Simulation summary

Fe3 Ni2 [P4/mmm, No. 123], Pt dopant on a Ni site (site 2 of 2), x_Pt = 12.5% | PBE | lattice constant a: 2.527 angstrom | unit cell dimension c: 18.34 angstrom | avg. dopant–NN distance (12 neighbors): 2.592 angstrom | per-atom volume change ΔV/V0: 2.776 %
orthorhombic dinickel silicide | PET-OMat-S (machine-learned potential) | mean atomic volume: 11.0 Å³ per atom; vs experiment: volume = 10.92 Å³/atom (diffraction)
zinc-blende CdS [F-43m] | RPBE+D3 | mean atomic volume: 25.4 Å³ per atom; vs experiment: volume = 24.81 Å³/atom (diffraction)
PdNiGeSi [Pmn21], (010) surface, 5.7 Å film | PBE | electronic DOS in a window of about ±0.2 eV centered on the Fermi energy: 0.561 states/eV per atom
HfZr, (11-20) film, about 10 Å thick, with Li for the outermost Hf | r²SCAN+SOC | electronic DOS in a window of about ±0.2 eV centered on the Fermi energy: 1.016 states/eV per atom
S1 Se1 W1 [R3m, No. 160], 2D sheet, 2-layer | HSEsol | computed bandgap energy: 1.46 eV; vs experiment: S1 Se1 W1 (R3m): optical gap = 1.84 eV (film, 1 layer, photoluminescence band centre)
tungsten disulphide (WS2) [P63/mmc, No. 194], 2D sheet, 2-layer | LDA | E_vac − E_CBM: 4.13 eV; vs experiment: WS2 (R3m): electron affinity = 3.62 eV (film, 1 layer, inverse photoemission with UPS)
Fe3 Ni4 Pd2 Pt3 [Pmm2, No. 25], Mn dopant on a Ni site (site 4 of 4), x_Mn = 25% | PBEsol | electronic DOS in a window of about ±0.4 eV centered on the Fermi energy: 0.952 states/eV per atom | DOS spin polarization near EF: -44.93 % | total magnetic moment per cell: 16.71 μ_B | highest spin moment of any atom: 3.492 μ_B
Bi1 Cd1 I1 S2 [C2/m, No. 12] | r²SCAN | effective mass of electrons: 0.34 m0
ThCr2Si2-type LaCo2P2 | PBEsol | magnetization M: 0.17 μ_B/atom; vs experiment: net moment = 0.184 μB/atom (at 2 K, from Arrott plots of the magnetisation, on a single crystal)
InAlO3 [C2/m] | HSE06@PBE | computed bandgap energy: 4.02 eV
YCl3 [C2/m] | r²SCAN | average ε∞: 2.804
Ce1 La1 Te6 [Amm2, No. 38] | r²SCAN | magnetization M: 0.10 μ_B/atom
Cd1 Pt2 Sn1 [P-6m2, No. 187] | PET-OMAD-S (machine-learned potential) | mean atomic volume: 19.9 Å³ per atom
ordered In0.5Al0.5N [P3m1, No. 156], neutral vacant Al site (site 2 of 2), 32 atoms per supercell | revTPSS (remark: doubtful: the moment doesn't fit the electron count, so bands are partly filled on this k-mesh) | total magnetic moment per cell: 2.438 μ_B | highest spin moment of any atom: 0.433 μ_B
B1 yttrium mononitride(001) surface, 9.8 Å thick film | PBE | average nearest-neighbor distance: 2.351 angstrom | distance between the top and bottom atomic planes of the slab: 7.229 angstrom | min. internuclear distance: 2.344 angstrom
indium(III) antimonide (InSb), (110)-oriented surface, 11.7 Å thick film | HSE06+D3(BJ) | E_vac − E_CBM: 3.83 eV; vs experiment: electron affinity = 4.59 eV (single crystal, (110) face, photoelectric threshold minus gap)
Cl2 N2 Ti1 Zr1 [P2/m, No. 10] | r²SCAN | harmonic mean of the directional hole effective masses: 0.886 m0
AuCuSn2 [P-3m1], (10-10) surface, 7.3 Å film | PET-OMat-S (machine-learned potential) | surface energy per unit area: 0.60 J m-2
C2 Ge1 Si2 Sn1 [I-4m2, No. 119] | r²SCAN | computed bandgap energy: 0.00 eV
HT-clinoenstatite magnesium metasilicate | LDA (remark: doubtful: it includes the strain energy of another functional's geometry) | heat of formation: -3.18 eV per atom; vs experiment: MgSiO3 (enstatite, Pbca): formation enthalpy = -1548.9 kJ/mol (298 K)
4H-ZnSe [P63mc], (10-10) surface, 10.4 Å film | r²SCAN | VBM depth below vacuum: 5.82 eV; vs experiment: ZnSe (F-43m): ionisation energy = 6.7 eV (approximate)
Ir1 Mo1 O5(010) surface [Amm2, No. 38], 7.9 Å thick film | PBE | electronic DOS in a window of about ±0.2 eV centered on the Fermi energy: 0.334 states/eV per atom
Co1 Fe1 [Cmmm, No. 65] | LDA | electronic DOS in a window of about ±0.2 eV centered on the Fermi energy: 1.114 states/eV per atom | mean carrier speed at the Fermi energy: 3.077 10⁵ m/s | DOS spin polarization near EF: -54.54 % | highest spin moment of any atom: 2.424 μ_B; vs experiment: Fe0.5Co0.5 (alloy): ordered moment = 2.9 μB (for Fe, neutron diffraction)
ordered Cd0.2Hg0.8Se(100) surface [I-4m2, No. 119], 6.6 Å thick film | AM05 | computed bandgap energy: 1.03 eV
Li2NbBiO6 [R-3] | PBEsol | lowest zone-center optical phonon frequency (negative if imaginary): 125.4 cm-1 | average ε∞: 6.657 | mean long-wavelength refractive index: 2.580
S1 Se1 V1 [P63mc, No. 186], As dopant on a S site, 1 out of 8 | LDA | electronic DOS in a window of about ±0.4 eV centered on the Fermi energy: 0.656 states/eV per atom | highest spin moment of any atom: 0.000 μ_B
Ca3 Nb1 O4 [Pm-3m, No. 221], Mg dopant on a Ca site, 1 out of 12 | PBEsol | lattice constant a: 4.598 angstrom | avg. dopant–NN distance (6 neighbors): 2.182 angstrom | per-atom volume change ΔV/V0: -1.779 %
ordered InSe0.75S0.25 [P3m1, No. 156], neutral vacant Se site (site 2 of 3), 32 atoms per supercell | PBE+D3 | computed widest DOS gap near the Fermi level EF: 0.471 eV | computed highest occupied to lowest unoccupied eigenvalue gap: 0.471 eV
C1 Ge2 Si4 [Cm, No. 8], Ga dopant on a Ge site (next to 2 Ge and 2 Si), x_Ga = 25% | GFN1-xTB (tight binding) | electronic DOS in a window of about ±0.4 eV centered on the Fermi energy: 0.170 states/eV per atom
wurtzite boron monophosphide [P63mc, No. 186], neutral H interstitial, 72-site supercell, μ_P at the P-rich limit | LDA | E_f: 2.31 eV
Ga2 In1 P3 [P3m1, No. 156], neutral O interstitial, 24 atoms per supercell | r²SCAN | maximum atomic displacement in the host lattice: 0.465 angstrom